Calculated properties

Crystal	Space group	System	measured	Theory	Remark	Result
MoV₂CrO₆	R3	-2.4% biaxial strain in the (0001) plane, other dimensions held	-	r2SCAN	doubtful	DOS near EF (about ±0.2 eV) 0.635 states/eV per atom; degree of spin polarisation around EF -16.50 %; maximum site-projected spin moment 2.542 Bohr magnetons
Pt3Ni4Sn	C2/m	-	-	r2SCAN	-	V/N 13.4 Å³/atom
In₂ZnGeO₆	P-3m1	-	-	rev-vdW-DF2	-	V/N 12.8 Å³/atom
FeLaO₃	Imma	-1.6% biaxial strain in the (001) plane	unstrained FeLaO3 (orthorhombic perovskite, Pnma): ordered moment = 3.9 μB (for Fe)	r2SCAN	-	DOS near EF (about ±0.2 eV) 0.237 states/eV per atom; degree of spin polarisation around EF -18.37 %; maximum site-projected spin moment 3.959 Bohr magnetons; E_strained − E_unstrained 5.692 meV per atom; average in-plane normal stress (+ tensile, − compressive) -4.403 GPa
Al₄CuCo₂Ni	R-3m	-	-	MACE-MPA-0 (machine-learned potential)	-	GH 70.08 GPa; Hill-averaged Young's modulus 185.1 GPa; elastic modulus C11 294.7 GPa; elastic modulus C12 123.2 GPa; elastic modulus C13 97.93 GPa; elastic modulus C33 320.9 GPa
CoHgF2	R-3m	spins parallel	-	PBEsol	-	calculated band gap 0.00 eV
Cu₂MgSiS₂TeSe	Cm	Cm order with 50% unlike pairs	-	PBEsol	-	E_form -0.44 eV/atom
Cr8Ru	I4/mmm	+3% biaxial strain in the (001) plane, other dimensions held	-	r2SCAN	-	DOS near EF (about ±0.2 eV) 0.942 states/eV per atom; E_strained − E_unstrained 41.76 meV per atom; average in-plane normal stress (+ tensile, − compressive) 17.80 GPa